## Al2Cu [I4/mcm], at 9 GPa
DFT-LDA results
density of states within about 0.2 eV of the Fermi level: 0.319 states/eV per atom

## titanium niobium oxide (TiNbO4) [P-4m2], on the lattice of AlNbO4
DFT (PBEsol) results
computed band gap: 0.00 eV

## Lu2GaAlO6 [Cm]
SevenNet-l3i5 (machine-learned potential) results
lowest optical phonon at the zone centre (negative if imaginary): 77.98 cm⁻¹

## ruthenium cobalt silicide (RuCoSi4) [P4/mmm]
DFT (PBEsol) results
lattice constant a: 3.728 Å
lattice constant c: 5.857 Å
density: 5.556 g/cm³
mean distance to the nearest neighbour: 2.317 Å

## GeSi5N8 [Pm], +4.5% shear strain between [010] and [001]
DFT-LDA results
hole mass (harmonic mean over directions): 1.022 m_e

## ordered W0.5Mo0.5O3 [P4/mmm], at 3 GPa
DFT (r2SCAN) results
lattice constant a: 3.778 Å
lattice constant c: 7.556 Å
density: 5.786 g/cm³
mean distance to the nearest neighbour: 1.888 Å
shortest distance from W to its first shell of neighbours: 1.889 Å
longest distance from W to its first shell of neighbours: 1.891 Å

## GaB5N5Sb [P3m1]
r2SCAN+rVV10 results
density of states within about 0.4 eV of the Fermi level: 0.258 states/eV per atom

## ordered W0.25Mo0.75O3 [Pm], -2.4% biaxial strain in the (001) plane
rVV10 results
energy relative to the unstrained cell: 12.28 meV/atom
mean in-plane stress, positive in tension: -6.524 GPa

## W2Mo2S5Se3 [Cm]
HSE06@PBE results
computed band gap: 1.29 eV

## scandium aluminum nitride (ScAl5N6) [P3m1]
DFT-LDA results
computed smallest direct gap: 2.949 eV

## Li4Sb3Br3 [Cm]
DFT (PBEsol) results
lattice constant a: 6.628 Å
lattice constant b: 7.004 Å
lattice constant c: 12.28 Å
density: 3.776 g/cm³
mean distance to the nearest neighbour: 2.612 Å
β of the conventional cell: 102.5 °

## WS2 [P63/mmc], +1.6% biaxial strain in the (0001) plane, other dimensions held
PBE+D3(BJ) results
static dielectric constant: 11.7

## GaAl5Sb3As3 [Pm], +1% uniaxial strain along [001]
DFT (PBEsol) results
lattice constant a: 7.233 Å
lattice constant b: 4.180 Å
lattice constant c: 10.35 Å
density: 4.215 g/cm³
mean distance to the nearest neighbour: 2.533 Å
shortest distance from Ga to its first shell of neighbours: 2.509 Å

## Mo4S5SeTe2 [P3m1]
PBE+D3(BJ) results
density of states within about 0.4 eV of the Fermi level: 0.115 states/eV per atom

## TiSiO4 (titanium orthosilicate) [F-43m]
DFT (PBE) results
remark: doubtful
hole mass (harmonic mean over directions): 1.659 m_e

## KO4Br [I41/a]
PW91 results
electron effective mass: 0.82 electron masses

## rock-salt InAs [Fm-3m]
PET-MAD-S 1.6 (machine-learned potential) results
remark: without LO-TO splitting
highest zone-center phonon: 105 cm⁻¹
measured: InAs (F-43m): highest zone-centre phonon = 214.8 cm⁻¹

## InSc4N5 [R-3m]
DFT (r2SCAN) results
lowest optical phonon at the zone centre (negative if imaginary): 101.8 cm⁻¹

## Ca3Cu2O4Cl2 [I4/mmm]
MACE-MPA-0 (machine-learned potential) results
volume: 15.0 Å³ per atom

## Ca2Mg4AsBi3 [Cm], +2.4% uniaxial strain along [001]
MACE-MPA-0 (machine-learned potential) results
volume: 29.2 Å³ per atom

## RuCuAl2 [P4/mmm], -3% biaxial strain in the (100) plane
DFT (PBE) results
remark: without LO-TO splitting
highest zone-center phonon: 429 cm⁻¹

## sodium magnesium arsenide (NaMgAs) [P63/mmc]
HSE06@PBE results
computed smallest direct gap: 1.062 eV

## FeCo4Ni3 intermetallic [P-4m2]
PET-OMat-S (machine-learned potential) results
remark: without LO-TO splitting
highest zone-center phonon: 262 cm⁻¹

## CaSrSn2O6 [I-42m]
PBE+D3 results
remark: doubtful: it includes the strain energy of another functional's geometry
formation energy: -2.16 eV per atom